Simulation summary

formula; symmetry; case; method; remark; result; measured
orthorhombic Co2Pd6Ni; Fmmm; +1.5% biaxial strain in the (001) plane; PBEsol+DMFT; -; "largest lasting moment of a d shell in the paramagnet 1.901 μB; largest instantaneous moment of a d shell 2.008 μB"; -
cubic SrB6; Pm-3m; -2.25% uniaxial strain along [110]; AM05; -; calculated band gap 0.00 eV; unstrained SrB6 (cubic hexaboride (CaB6 type), Pm-3m): band gap = 1.0 eV (20 K, ARPES)
tetragonal MnPtPdNi5; P4/mmm; -; PBEsol+DMFT; -; calculated band gap 0.00 eV; -
tetragonal UNi2Ge2; I4/mmm; -; DFT (PBEsol); -; volume 15.4 Å³/atom; volume = 15.96 Å³/atom (diffraction)
hexagonal Sr3PtIn3Sn2; P-62m; -0.5% uniaxial strain along [0001]; DFT-LDA; -; density of states within about 0.2 eV of the Fermi level 0.403 states/eV per atom; -
tetragonal Rb2VCl2Br4; I4/mmm; spins parallel; rMS-RPBEl; -; volume 38.1 Å³/atom; -
orthorhombic TiAu6Al6; Immm; -; r2SCAN meta-GGA; -; density of states within about 0.4 eV of the Fermi level 0.359 states/eV per atom; -
C16H4Cl4N4; P-1; +0.5% biaxial strain in the (001) plane; r2SCAN+rVV10; -; mean electron effective mass 2.93 m_e; -
MgWN2; P63/mmc; +2% biaxial strain in the (0001) plane, other dimensions held; HSE06 hybrid DFT; -; calculated band gap 1.18 eV; -
orthorhombic PbZn2O3; Immm; -; DFT-LDA; -; mean electron effective mass 0.91 m_e; -
SrAgAl3Ga3; P4mm; -1% biaxial strain in the (100) plane; optB88-vdW; doubtful; density of states within about 0.2 eV of the Fermi level 0.239 states/eV per atom; -
trigonal Ir2Rh3Ag; P3m1; -; r2SCAN meta-GGA; -; "lattice constant a 2.732 Å; lattice constant c 13.48 Å; density 15.26 g/cm³; mean distance to the nearest neighbour 2.675 Å; shortest distance from Rh to its first shell of neighbours 2.657 Å; longest distance from Rh to its first shell of neighbours 2.874 Å"; -
monoclinic Mo4WAl; C2/m; -2% biaxial strain in the (001) plane; SevenNet-l3i5 (machine-learned potential); -; volume 15.6 Å³/atom; -
Ta3MoN2; P3m1; +1.5% biaxial strain in the (0001) plane; PET-MAD-S 1.6 (machine-learned potential); -; "energy relative to the unstrained cell 6.142 meV/atom; mean in-plane stress, positive in tension 4.944 GPa"; -
monoclinic CrV3P4; Pm; -1% biaxial strain in the (001) plane; HSE06 hybrid DFT; doubtful: the average over energy may be far from the value at the Fermi level itself, and can even change the other way; density of states within about 0.2 eV of the Fermi level 0.356 states/eV per atom; -
RhGa2; P4/mmm; on the lattice of CoGa2; r2SCAN meta-GGA; -; "mean distance to the nearest neighbour 2.428 Å; mean distance from the Rh site to its 10 nearest neighbours 2.468 Å"; -
cubic MoPtPdCu; F-43m; -; PET-OMat-S (machine-learned potential); without LO-TO splitting; highest zone-center phonon frequency 173 cm-1; -
orthorhombic Zr3Ni4Si3Ge; Imm2; -3% biaxial strain in the (001) plane, other dimensions held; MACE-MPA-0 (machine-learned potential); -; "energy relative to the unstrained cell 34.96 meV/atom; mean in-plane stress, positive in tension -13.73 GPa"; -
cubic Pd2CuSn; Fm-3m; -; r2SCAN meta-GGA; -; volume 15.4 Å³/atom; -
orthorhombic Mn2B2Ga; Cmmm; -; r2SCAN meta-GGA; doubtful: it includes the strain energy of another functional's geometry; formation energy -0.15 eV/atom; -
orthorhombic Ca2CdCuO4; Cmmm; -; r2SCAN meta-GGA; -; volume 13.0 Å³/atom; -
ZnO; R3m; -; DFT (PBEsol); -; calculated band gap 0.64 eV; ZnO (hexagonal, P63mc): band gap = 3.3 eV
orthorhombic PbSi2Ge3; C2221; -; PET-MAD-S 1.6 (machine-learned potential); -; formation energy 0.13 eV/atom; -
trigonal CsLiAgF6; P-31c; -; DFT (PBEsol); doubtful: the average over energy may be far from the value at the Fermi level itself, and can even change the other way; density of states within about 0.4 eV of the Fermi level 0.603 states/eV per atom; -
tetragonal Cs2TlCl5; I4mm; +1.5% uniaxial strain along [110], other dimensions held; HLE16; -; calculated band gap 2.84 eV; -
orthorhombic MnCoB2; Pmc21; -; HSE06 hybrid DFT; -; net magnetic moment 0.96 μB/atom; Co0.5Mn0.5B (alloy, Pnma): saturation moment per atom = 0.4245 μB (VSM)
WMo3S6Se2; Imm2; -; SevenNet-0+D3(BJ) (machine-learned potential); -; bulk modulus 58 GPa; -
tetragonal SmRuGe; P4/nmm; -; N12; doubtful: it includes the strain energy of another functional's geometry; formation energy -0.62 eV/atom; -
cubic CsSrH3; Pm-3m; -; r2SCAN meta-GGA; -; volume 22.9 Å³/atom; -
tetragonal SnCd3SSe3; I4mm; -; MACE-MPA-0 (machine-learned potential); without LO-TO splitting; highest zone-center phonon frequency 187 cm-1; -
RuS2; P63/mmc; -; rev-vdW-DF2; -; bulk modulus 56 GPa; -
tetragonal HfPdAgAl; P42/mmc; -; r2SCAN meta-GGA; -; density of states within about 0.4 eV of the Fermi level 0.374 states/eV per atom; -